DFT results

orthorhombic ordered Ba₀.₂₅Ca₀.₇₅Se (No. 65) was studied in PBEsol+D3(BJ) (remark: doubtful: it includes the strain energy of another functional's geometry), where its formation energy equals -2.04 eV per atom. tetragonal B₅N₄P (No. 82) was studied in r2SCAN meta-GGA, where its lattice constant a equals 6.049 Å, its lattice constant c equals 3.823 Å, its density equals 3.349 g/cm³, its mean distance to the nearest neighbour equals 1.619 Å, its shortest distance from B to its first shell of neighbours equals 1.592 Å and its longest distance from B to its first shell of neighbours equals 1.840 Å. cubic strontium hexafluorogermanate (No. 225) (-2.4% biaxial strain in the (111) plane) was studied in r2SCAN meta-GGA (remark: without LO-TO splitting), where its highest zone-center phonon equals 667 cm⁻¹. Ti2TeSe5 (Pm) was studied in r2SCAN+D3(BJ), where its formation energy equals -0.90 eV per atom. tetragonal Ag₃Pt₄Zn (No. 139) was studied in PET-OMAD-S (machine-learned potential), where its shear modulus (Hill average) equals 52.79 GPa, its Young's modulus (Hill average) equals 144.4 GPa, its elastic constant C11 equals 230.7 GPa, its elastic constant C12 equals 170.5 GPa, its elastic constant C13 equals 158.2 GPa and its elastic constant C33 equals 210.6 GPa. Within DFT (PBEsol), Na2SO4 (I-42m) is found to have a volume of 16.1 Å³ per atom. When Na2SO4 (Cmcm) is measured, the volume is 12.57 Å³/atom (diffraction). Within r2SCAN meta-GGA, trigonal CaNi₂AgZn₂ (No. 164) is found to have a volume of 16.6 Å³ per atom. trigonal YZr₂N₃ (No. 164) was studied in rev-vdW-DF2, where its formation energy equals -1.98 eV per atom. Cs3Au2Br (Immm) (at 1 GPa) was studied in DFT-LDA, where its calculated smallest direct gap equals 2.310 eV. rhombohedral CaIrGaSi (No. 160) (on the lattice of CaIrGaAl) was studied in r2SCAN meta-GGA, where its phonon-limited resistivity at 300 K equals 26.7 μΩ cm. Within DFT (PBEsol), tetragonal Al₈NP₇ (No. 115) is found to have an elastic constant C13 of 72.57 GPa, an elastic constant C33 of 134.2 GPa, an elastic constant C44 of 65.22 GPa, a Poisson's ratio (Hill average) of 0.276, a Vickers hardness (empirical estimate) of 7.504 GPa and a longitudinal speed of sound in a polycrystal of 8.076 km/s. orthorhombic InAlPAs (No. 25) (+0.75% uniaxial strain along [001]) was studied in r2SCAN meta-GGA, where its energy relative to the unstrained cell equals 0.289 meV/atom and its uniaxial stress, positive in tension equals 0.515 GPa. Within PET-OMat-S (machine-learned potential), trigonal Zr₂TiVN₄ (No. 156) is found to have a formation energy of -1.47 eV per atom. Within PBEsol+D3, orthorhombic ordered Sr₀.₂₅Ca₀.₇₅S (No. 65) is found to have a formation energy of -2.41 eV per atom. monoclinic BaSrLu₂Se₆ (No. 8) was studied in MACE-MPA-0+D3(BJ) (machine-learned potential), where its shear modulus (Hill average) equals 13.67 GPa, its Young's modulus (Hill average) equals 35.66 GPa, its Poisson's ratio (Hill average) equals 0.304, its longitudinal speed of sound in a polycrystal equals 2.883 km/s, its transverse speed of sound in a polycrystal equals 1.529 km/s and its elastic Debye temperature equals 164.1 K. Within DFT-LDA, wurtzite gallium nitride (+2.25% shear strain between [1-100] and [11-20]) is found to have a calculated band gap of 2.12 eV. As measured, unstrained GaN (wurtzite, P63mc) has a band gap of 3.45 eV (298 K).